Calculated properties

Compound & Space group & Case & Functional & Calculated E$_g$^dir [eV] & experiment \\
\hline
ordered Cd$_{0.25}$Hg$_{0.5}$Zn$_{0.25}$Te & I$\bar{4}$, no. 82 & - & r²SCAN & 0.405 & - \\
Ag$_3$P$_{11}$ & Cm, no. 8 & -4.5% (001) biaxial strain, out-of-plane dimension fixed & mTASK & 1.732 & - \\
Cs2PtF6 & P-3m1 & - & rev-vdW-DF2 & 2.625 & - \\
Ta2O5 & P-1 & on the lattice of V2O5 & M06 & 5.593 & unstrained Ta2O5 (Amm2): band gap 4.0 eV (powder, diffuse reflectance) \\